DFT results

praseodymium oxytelluride (space group P-3m1); DFT (r2SCAN) (remark: doubtful: the cell isn't fully relaxed); cell volume per atom: 21.3 Å³ per atom [lab value: Pr2O2Te (I4/mmm): volume 21.16 Å³/atom (diffraction)]